DFT results

Pd14IrGe5Te6 (Cm, monoclinic) | DFT (r2SCAN) | average volume per atom: 19.4 Å^3/atom
ReLu2Si3 (P63/mmc, hexagonal) | DFT (r2SCAN) | average volume per atom: 16.6 Å^3/atom
ordered Sn0.75Ge0.25O2 (Immm, orthorhombic) | hybrid DFT (HSE06) | average volume per atom: 11.3 Å^3/atom
Hg2Pd5Y (I4/mmm, tetragonal) | DFT (LDA) | average volume per atom: 16.4 Å^3/atom
Sn3Mg2Se8 (P213, cubic) | r2SCAN+rVV10 | average volume per atom: 25.9 Å^3/atom
Th4CrNi2N7 (Immm, orthorhombic) | r2SCAN+rVV10 | average volume per atom: 13.4 Å^3/atom
CuY2KS4 (Cmcm, orthorhombic) | DFT (r2SCAN) | average volume per atom: 22.7 Å^3/atom; vs measured: volume = 22.50 Å³/atom (diffraction)
ScTi6Ru7 (R-3) | DFT (r2SCAN) | average volume per atom: 14.7 Å^3/atom
K3Sc4Zr8O8N8 (R3m) | DFT (r2SCAN) | average volume per atom: 13.3 Å^3/atom
Zr2TeO6 (P21/c, monoclinic) | DFT (r2SCAN) | average volume per atom: 12.7 Å^3/atom
Re4ScN3 (P-6m2, hexagonal) | DFT (r2SCAN) | average volume per atom: 11.3 Å^3/atom
Pt12Y3K2Rb (P-3m1, trigonal) | DFT (r2SCAN) | average volume per atom: 19.4 Å^3/atom
InNb12MgSi4C6 (P-6, hexagonal) | DFT (r2SCAN) | average volume per atom: 14.5 Å^3/atom
Zr8In2N9 (R-3m, rhombohedral) | DFT (r2SCAN) | average volume per atom: 13.7 Å^3/atom
GaCuO2 (Pna21, orthorhombic) | r2SCAN+rVV10 | average volume per atom: 11.6 Å^3/atom; vs measured: volume = 11.90 Å³/atom (293 K, diffraction)
Zn2BiKSe4 (P-3m1, trigonal) | hybrid DFT (HSE06) | average volume per atom: 27.0 Å^3/atom